hexagonal Ta₂NbN₃ (space group P6̄2m) | PBEsol | density of states within about 0.4 eV of the Fermi level 0.081 states/eV per atom
Hf2Zr3MoN6 (space group Cm), -2.25% biaxial strain in the (100) plane | PBE | density of states within about 0.4 eV of the Fermi level 0.355 states/eV per atom | energy relative to the unstrained cell 18.59 meV/atom | mean in-plane stress, positive in tension -11.65 GPa
rhombohedral Ti₃TaCo₁₂ (space group R3̄m) | LDA (VWN) | density of states within about 0.4 eV of the Fermi level 1.227 states/eV per atom
trigonal AlB₅N₄P₂ (space group P3m1) | r2SCAN+rVV10 | density of states within about 0.4 eV of the Fermi level 0.110 states/eV per atom
TaNb5As2P4 (space group Imm2), +1% uniaxial strain along [001], other dimensions held | SCAN | density of states within about 0.4 eV of the Fermi level 0.235 states/eV per atom
rhombohedral Pd₄Se₃S₅ (space group R3), under biaxial strain of +1.6% in the (0001) plane, other dimensions fixed | PBE | density of states within about 0.4 eV of the Fermi level 0.609 states/eV per atom | energy relative to the unstrained cell 5.542 meV/atom | mean in-plane stress, positive in tension 2.787 GPa
cubic SrVO₃, FM spin arrangement | SCAN | density of states within about 0.4 eV of the Fermi level 0.329 states/eV per atom | spin polarisation near the Fermi level 82.29 %
CrSb2 (space group Fdd2), +3% biaxial strain in the (010) plane, other dimensions held | r2SCAN | density of states within about 0.4 eV of the Fermi level 0.294 states/eV per atom | largest spin moment on one atom 3.266 μB; vs measured: unstrained CrSb2 (marcasite, Pnnm): ordered moment = 1.94 μB (for Cr, neutron diffraction)
rhombohedral Zr₂WSiO₈ (space group R3m), uniaxially strained by +2.25% along [0001] | WC (remark: doubtful: the average over energy may be far from the value at the Fermi level itself, and can even change the other way) | density of states within about 0.4 eV of the Fermi level 0.316 states/eV per atom
trigonal Pb₃Ge₁₃ (space group P3m1), P = 4 GPa | optB86b-vdW | density of states within about 0.4 eV of the Fermi level 0.170 states/eV per atom
hexagonal Pd₇Al₂Ga₂ (space group P6̄m2) | LAK | density of states within about 0.4 eV of the Fermi level 0.360 states/eV per atom
Ti3Nb3Al2C4 (space group P3m1), +2% uniaxial strain along [11-20] | PBE | density of states within about 0.4 eV of the Fermi level 0.324 states/eV per atom